When unstrained ZnSe (F-43m) is measured, the volume is 22.76 Å³/atom (diffraction). We ran CHGNet 0.3.0 (machine-learned potential) on zinc-blende ZnSe [F-43m] (+2.25% uniaxial strain along [110]) and found that its volume is 23.8 A^3/atom.
When PbSi2Ge [Cm] is calculated with r²SCAN, the enthalpy of formation is 0.26 eV per atom.